Sc$_{4}$RuCu$_{2}$Zn [No. 166], on the lattice of Sc4RuPd2Zn by HSE06 hybrid DFT -> calculated band-gap energy 0.00 eV
BaPdAgGa [R3m] by TPSS -> calculated band-gap energy 0.00 eV
Bi$_{2}$Sb$_{2}$S$_{3}$Te$_{3}$ [No. 10] by HSE06+D3(BJ) -> calculated band-gap energy 0.39 eV
GeGaPSe [No. 156] by revPBE0 -> calculated band-gap energy 1.90 eV
MgGa$_{3}$ [No. 221] by DFT-LDA -> calculated band-gap energy 0.00 eV
Al3In3P2As3Sb [Pmm2] by OFR2 -> calculated band-gap energy 0.78 eV
CuScF$_{4}$ [No. 215], at 4 GPa by r2SCAN meta-GGA -> calculated band-gap energy 1.47 eV
Cs2PbTe2 [Ibam], +2.4% biaxial strain in the (001) plane by r2SCAN+rVV10 -> calculated band-gap energy 1.87 eV
Cd$_{2}$AlNS$_{2}$ [No. 36] by HSE06 hybrid DFT -> calculated band-gap energy 2.62 eV
CsNiO$_{2}$ [No. 63], spins alternating (110) planes by DFT (PBEsol) -> calculated band-gap energy 0.00 eV
Nb$_{6}$Mo$_{5}$Ni [No. 71] by vdW-DF-cx -> calculated band-gap energy 0.00 eV
ZrCo2Ge3 [I4/mmm] by DFT (PBEsol) -> calculated band-gap energy 0.00 eV
BeCd$_{2}$SSe$_{2}$ [No. 8] by DD-RSH-CAM -> calculated band-gap energy 2.73 eV
trigonal Hf1 Sn1 Te4 [P-3m1, trigonal], under 2 GPa by HSE06+D3(BJ) -> calculated band-gap energy 0.00 eV
CuMn2InS4 [I-42m] by r2SCANh -> calculated band-gap energy 2.24 eV
CaRuC [No. 129] by AM05 -> calculated band-gap energy 0.00 eV
fergusonite GdNbO$_{4}$ by HSE06 hybrid DFT (remark: doubtful: the k-points may have missed a band edge, or a crossing of bands) -> calculated band-gap energy 5.16 eV [lab value: optical gap = 4.93 eV (from a fit that allows for excitons, at an unstated temperature, by diffuse reflectance, on a powder)]
ordered InTe$_{0.25}$S$_{0.75}$ [No. 4] by B3LYP -> calculated band-gap energy 2.15 eV
ZnO [F-43m], +1.12% shear strain between [110] and [001] by HSE06 hybrid DFT -> calculated band-gap energy 2.38 eV [lab value: unstrained ZnO (zinc blende, F-43m): band gap = 3.27 eV]
MnS$_{2}$ [No. 164] by HSE06 hybrid DFT -> calculated band-gap energy 0.00 eV [lab value: MnS2 (Pa-3): band gap = 2.0 eV (approximate value quoted from Zhou et al.)]
BaMoO$_{4}$ [No. 141] by DD-PBE0 -> calculated band-gap energy 6.93 eV [lab value: BaMoO4 (scheelite, I41/a): optical gap = 4.47 eV (powder, ball-milled 30 min at 850 rpm, crystallite size 27 nm, UV-Vis absorption)]
LuAgTeSe [No. 10] by HSE06 hybrid DFT -> calculated band-gap energy 1.37 eV
Ti$_{5}$Pt$_{3}$Ni$_{2}$Ge$_{5}$ [No. 5], at 10 GPa by DFT-LDA -> calculated band-gap energy 0.73 eV
Ga2Ge2O7 [C2/c] by HSE06 hybrid DFT -> calculated band-gap energy 4.76 eV